First-principles data

cesium indium vanadium chloride CsInVCl6 in P312, up-down-up-down spin configuration by HSE06 => largest spin moment on one atom 2.616 μB, energy relative to the parallel start -0.016 meV per V atom
VZrS2Se2 in P-3m1, at 2 GPa by revTPSS => largest spin moment on one atom 1.141 μB
CaFeO$_6$Si$_2$ in C2/c, ferromagnetic configuration by HSE06 => largest spin moment on one atom 3.697 μB
Fe$_4$NbRh in F$\bar{4}$3m, parallel spin configuration by HSE06 => largest spin moment on one atom 2.762 μB
AgCoF$_4$ in Cmmm by r2SCAN => largest spin moment on one atom 2.966 μB
cubic perovskite F$_3$NiTl, (110) plane strained biaxially by +2%, remaining dimensions unchanged by PBEsol (remark: doubtful: the result may have an error that comes from the set-up or the analysis) => largest spin moment on one atom 1.570 μB
Nd2InNO3 in I4mm by HSE06 => largest spin moment on one atom 2.844 μB
beta-chromium phosphate, antiferromagnetic order between adjacent (110) planes by mBJ => largest spin moment on one atom 2.752 μB; vs observed: CrPO4 (Cmcm): ordered moment = 2.55 μB (for Cr, give or take 0.1, at 5 K, by neutron diffraction, on a powder)
BaMnO$_4$Sr in I4mm by HISS => largest spin moment on one atom 2.781 μB
F$_6$MoRa in R$\bar{3}$m by r2SCANh => largest spin moment on one atom 1.741 μB
FeH$_6$LiNa$_2$ in Fm$\bar{3}$m by MN12-SX => largest spin moment on one atom 1.178 μB
BrCs$_2$F$_6$Fe in I4/mmm, +1.2% [110] uniaxial strain by HSE06 => largest spin moment on one atom 4.322 μB, energy relative to the unstrained cell 0.159 meV/atom, uniaxial stress, positive in tension 0.417 GPa
BaO$_6$OsPt in P$\bar{3}$1c by HSE06 => largest spin moment on one atom 1.402 μB
MnO$_4$Rb$_3$ in I$\bar{4}$2m by DD-r2SCANH => largest spin moment on one atom 1.980 μB
YFeO$_3$ (yttrium orthoferrite) in Imma by HSE06 => largest spin moment on one atom 4.252 μB
LaO$_4$SrV in Cmcm by HSE06 => largest spin moment on one atom 1.566 μB